First-principles data

Crystal & Symmetry & Functional & V/N [Å^3/atom] & expt. \\
\hline
Al$_{6}$TbLi & Fm$\bar{3}$m & r²SCAN & 18.0 & - \\
URb$_{2}$PoO$_{6}$ & Fm$\bar{3}$m & r²SCAN & 16.3 & - \\
LiMnO$_{2}$ (lithium manganese(III) oxide) & Cm & r²SCAN+U+rVV10 & 9.2 & LiMnO2 (Pmmn): volume = 9.26 Å³/atom (diffraction) \\
Ir$_{3}$ErSi$_{2}$ & Imma & PBE & 16.1 & - \\
Mn$_{3}$Li$_{3}$Rb$_{2}$O$_{8}$ & C222 & r²SCAN+U & 18.2 & - \\
MnMgGd$_{2}$O$_{6}$ & R$\bar{3}$ & r²SCAN+U+rVV10 & 10.9 & - \\
CaWO$_{4}$ (calcium tungstate) & I4$_{1}$/amd & r²SCAN & 15.0 & CaWO4 (I41/a): volume = 13.04 Å³/atom (298 K, diffraction) \\
NdMnReO6 & P21 & r²SCAN+U & 13.3 & - \\